DFT results

r2SCAN predicts that NdMn2Si2 in I4/mmm has a volume per atom of 17.8 Å3/atom. In the lab, it shows a volume of 16.99 Å³/atom (diffraction).
r2SCAN+U predicts that Gd2TiO5 in Pnma, #62 has a formation energy of a surface O vacancy of 5.91 eV.